In6Si2O7 (space group P-3)
functional: HSE06 hybrid DFT
calculated band gap: 0.79 eV

BrInTe (space group #14)
functional: HSE06 hybrid DFT
calculated band gap: 2.52 eV

wurtz-stannite Cu<sub>2</sub>MgSe<sub>4</sub>Si
functional: r2SCAN meta-GGA
calculated band gap: 1.34 eV

Hf5GaSn3 (space group P63/mcm)
functional: r2SCAN meta-GGA
calculated band gap: 0.00 eV

Ag2HgGeSeS3 (space group Cm)
functional: HSE06 hybrid DFT
calculated band gap: 1.04 eV

Sc<sub>2</sub>HfO<sub>5</sub> (scandium hafnium oxide) (space group #62)
functional: G0W0 with spin-orbit coupling
calculated band gap: 4.96 eV

LaO<sub>6</sub>SbTi (space group #149)
functional: DD-RSH-CAM with spin-orbit coupling
calculated band gap: 6.18 eV

BiZrO<sub>4</sub> (bismuth zirconium oxide) (space group #2)
functional: DD-r²SCANH with spin-orbit coupling
calculated band gap: 2.67 eV

BaPH (space group R3m)
functional: HSE06+D3
calculated band gap: 1.40 eV

BaCl<sub>2</sub>F<sub>2</sub>Pb (space group #99)
functional: DD-r²SCANH with spin-orbit coupling
calculated band gap: 5.95 eV

AlAsGaP (space group #160)
functional: HSE06 hybrid DFT
calculated band gap: 2.10 eV

TlYTe<sub>2</sub> (thallium yttrium telluride) (space group #166)
functional: HSE06 hybrid DFT
calculated band gap: 1.01 eV

Ag2MgSiS4 (space group Pc)
functional: DD-RSH-CAM with spin-orbit coupling
calculated band gap: 3.85 eV

olivine-type Mg<sub>2</sub>Se<sub>4</sub>Sn
functional: HSE06 hybrid DFT
calculated band gap: 2.40 eV

RbLiO (rubidium lithium oxide) (space group #62)
functional: HSE06 hybrid DFT
calculated band gap: 3.83 eV

Th<sub>3</sub>N<sub>4</sub> (thorium nitride) (space group #166)
functional: r2SCAN meta-GGA
calculated band gap: 1.79 eV
observed: band gap 1.7 eV

RbNaCd<sub>3</sub>O<sub>4</sub> (rubidium sodium cadmium oxide) (space group #8)
functional: DD-r²SCANH with spin-orbit coupling
calculated band gap: 2.48 eV

La2GaN3 (space group C2/c)
functional: an optimally tuned hybrid with spin-orbit coupling
calculated band gap: 2.59 eV

alpha-GaO<sub>4</sub>P
functional: DD-r²SCANH with spin-orbit coupling
calculated band gap: 9.16 eV
observed: band gap 7.1 eV

TmCu2Ge2 (space group I4/mmm)
functional: r2SCAN meta-GGA
remark: 4f levels left out
calculated band gap: 0.00 eV

Mg2HgTe3 (space group Imm2)
functional: TASK
calculated band gap: 2.28 eV

Y3InS6 (space group Pnnm)
functional: HSE06 hybrid DFT
calculated band gap: 1.85 eV

Ba<sub>2</sub>C<sub>6</sub>CaN<sub>6</sub>O<sub>6</sub> (space group #148)
functional: HSE06+D3
calculated band gap: 6.08 eV

UTiNb<sub>2</sub>O<sub>10</sub> (uranium titanium niobium oxide) (space group #70)
functional: DD-RSH-CAM with spin-orbit coupling
calculated band gap: 5.55 eV

Ca<sub>2</sub>S<sub>5</sub>Sb<sub>2</sub> (space group #14)
functional: HSE06 hybrid DFT
calculated band gap: 2.14 eV

S<sub>2</sub>Sc<sub>3</sub>Se (space group #186)
functional: r2SCAN meta-GGA
calculated band gap: 0.00 eV

GeS<sub>4</sub>Tl<sub>4</sub> (space group #9)
functional: DD-r²SCANH with spin-orbit coupling
calculated band gap: 2.37 eV
observed: GeS4Tl4 (phase not stated): band gap 2.1 eV

TlLaTe<sub>2</sub> (thallium lanthanum telluride) (space group #166)
functional: G0W0 with spin-orbit coupling
calculated band gap: 1.43 eV

CuAlOSe (space group P4/nmm)
functional: r2SCAN meta-GGA
calculated band gap: 0.00 eV

DyTaO4 (space group P2/c)
functional: HSE06 hybrid DFT
remark: 4f levels left out
calculated band gap: 5.74 eV

InGa<sub>2</sub>P<sub>3</sub> (indium gallium phosphide) (space group #44)
functional: DD-r²SCANH with spin-orbit coupling
calculated band gap: 2.25 eV

pyrochlore La<sub>2</sub>O<sub>7</sub>Sn<sub>2</sub>
functional: DD-RSH-CAM with spin-orbit coupling
calculated band gap: 5.53 eV
observed: band gap 4.3 eV (pyrochlore)